## wurtzite GaN (P63mc), (10-10) surface, 5.5 Å film
HSE06@PBE results
calculated band gap E_g: 3.10 eV
expt.: bulk GaN (hexagonal, P63mc): band gap 3.36 eV (300 K)

## MoVS4 (P-6m2, no. 187), neutral vacant S site (Va_{S}) (next to 3 V), 24-atom cell
r2SCAN+D3(BJ) results
near-Fermi-level density of states (DOS, window half-width ≈ 0.4 eV): 0.220 states/eV per atom

## ordered W0.5Mo0.5Se0.5Te1.5 (P21/m, no. 11), 2D sheet, 2 layers
rev-vdW-DF2 results
directional harmonic mean hole mass ⟨1/m_h*⟩⁻¹: 0.559 m_0

## Si, (001) face, 5.4 Å film, hydrogen-capped
HSE06@PBE results
calculated band gap E_g: 2.72 eV
expt.: bulk Si (adamantine, Fd-3m): band gap 1.12 eV (300 K)

## MnFeTe2 (P-3m1, no. 164), (10-10) face, 14.4 Å film
LDA results
remark: doubtful: it includes the strain energy of another functional's geometry
surface energy γ: 0.92 J/m²

## orthorhombic tridymite (SiO2) (C2221, no. 20), neutral vacant O site (VO) (site 3 of 3), 36-atom cell
rSCAN results
calculated largest E_g near the Fermi energy: 5.864 eV
calculated HOMO-LUMO gap: 5.864 eV
expt.: undoped SiO2 (phase not stated): band gap 9.0 eV (300 K)

## Na2MgCl4 (Pbam, no. 55), (100) face, 6.9 Å film
PBEsol+D3 results
E_vac − E_VBM: 6.67 eV

## SrCu2O3 (Cmmm, no. 65), (100) face, 6.0 Å film
GGA-PBE results
near-Fermi-level density of states (DOS, window half-width ≈ 0.2 eV): 0.661 states/eV per atom

## TaVO5 (Pmn21, no. 31), (100) face, 7.5 Å film
GGA-PBE results
E_vac − E_VBM: 6.84 eV

## SnSb2Te4 (R-3m, no. 166)
HSE results
calculated band gap E_g: 0.28 eV

## LuScSi2O7 (C2, no. 5), Cd incorporated on the Sc sublattice (CdSc), 1 in 4
r²SCAN results
total spin moment m_s of the cell: 1 μB
highest spin moment of any atom: 0.125 μB

## TiMo (Cmmm, no. 65)
GGA-PBE results
near-Fermi-level density of states (DOS, window half-width ≈ 0.2 eV): 1.218 states/eV per atom
Fermi velocity averaged over the Fermi surface: 4.374 10⁵ m/s

## In3As2Sb (P3m1, no. 156)
GGA-PBEsol results
length of lattice vector a: 4.409 Å
unit-cell edge length c: 10.81 Å
mass density: 5.619 g cm⁻³
mean NN distance: 2.665 Å
shortest interatomic distance d_min: 2.631 Å

## Pt3Se4Te2 (P3m1, no. 156), Bi incorporated on the Te sublattice (BiTe) (site 1 of 2), 1 in 8
PET-OMat-S (machine-learned potential) results
remark: doubtful: it includes the strain energy of another functional's geometry
energy of substitution: 0.25 eV

## Ba2SrZr2SnO9 (P3m1, no. 156)
MACE-MPA-0 (machine-learned potential) results
heat of formation: -3.04 eV atom⁻¹

## defect chalcopyrite CdGa2S4 (I-4, no. 82), Al incorporated on the Cd sublattice (AlCd), 1 in 5
GGA-PBEsol results
length of lattice vector a: 5.486 Å
unit-cell edge length c: 10.39 Å
mean dopant-site bond length (CN = 4): 2.301 Å
relative change in volume per atom: -0.080 %

## CsCl-type SiRu (Pm-3m), (110) surface, 10.3 Å film
RPBE results
remark: doubtful: it includes the strain energy of another functional's geometry
surface energy γ: 1.33 J/m²

## SrHfTe6 (Amm2, no. 38), 2D sheet, 1 layer
LDA+SOC results
remark: doubtful: it includes the strain energy of another functional's geometry
heat of formation: -0.61 eV atom⁻¹

## NbW2MoS8 (Pmm2, no. 25), neutral interstitial O (O_{i}), 24-atom cell
r2SCAN+rVV10 results
remark: doubtful
near-Fermi-level density of states (DOS, window half-width ≈ 0.4 eV): 0.255 states/eV per atom

## Sb2Se3 (Pnma, no. 62), 2D sheet, 1 layer
PBEsol+D3(BJ) results
calculated band gap E_g: 0.75 eV
expt.: bulk Sb2Se3 (orthorhombic, Pnma): band gap 1.2 eV (0 K, approximate)

## HfSn3Si2Ge2O16 (Pmm2, no. 25)
HSEsol results
calculated band gap E_g: 3.15 eV

## Zr3SnO8 (R-3, no. 148)
PET-OMAD-S (machine-learned potential) results
modulus of rigidity (Hill average): 87.78 GPa
aggregate Young's modulus Y (VRH): 231.9 GPa
Poisson's ratio (Hill): 0.321
speed of sound (longitudinal, polycrystalline): 7.269 km/s
polycrystalline transverse sound velocity: 3.735 km/s
Debye temperature (elastic): 552.6 K

## InBi (P4/nmm), Ge substituting for In, 25% Ge
GGA-PBE results
near-Fermi-level density of states (DOS, window half-width ≈ 0.4 eV): 0.395 states/eV per atom

## LuYIr6BC3 (P-6m2, no. 187)
SevenNet-l3i5 (machine-learned potential) results
average volume per atom: 13.2 Å3/atom

## Ba2N (R-3m, no. 166)
GGA-PBE results
average volume per atom: 35.5 Å3/atom
expt.: volume 35.03 Å³/atom (293 K, diffraction)

## PtCoO2 (R-3m, no. 166), (11-20) face, 8.6 Å film
rev-vdW-DF2 results
workfunction: 4.94 eV

## ZrSnN2Cl2 (C2/m, no. 12), 2D sheet, 2 layers
PET-OMat-S+D3(BJ) (machine-learned potential) results
cleavage energy E_cl: 0.24 J/m²

## RuPd2NiGe2 (P-4m2, no. 115), (001) face, 19.5 Å film
GGA-PBEsol results
workfunction: 4.74 eV

## Tl2VCS (P-6m2)
PET-OMat-S (machine-learned potential) results
elastic tensor component C44: 15.61 GPa
Poisson's ratio (Hill): 0.321

## CoAg (P-6m2, no. 187), (11-20) face, 8.0 Å film
GGA-PBEsol results
workfunction: 4.30 eV

## Ti2ZrSnO8 (I-4, no. 82)
GGA-PBEsol results
calculated band gap E_g: 2.35 eV

## 4H-GaSe, 2D sheet, 3 layers
LDA results
conduction band minimum below the vacuum level: 4.26 eV
expt.: GaSe (phase not stated): electron affinity 3.35 eV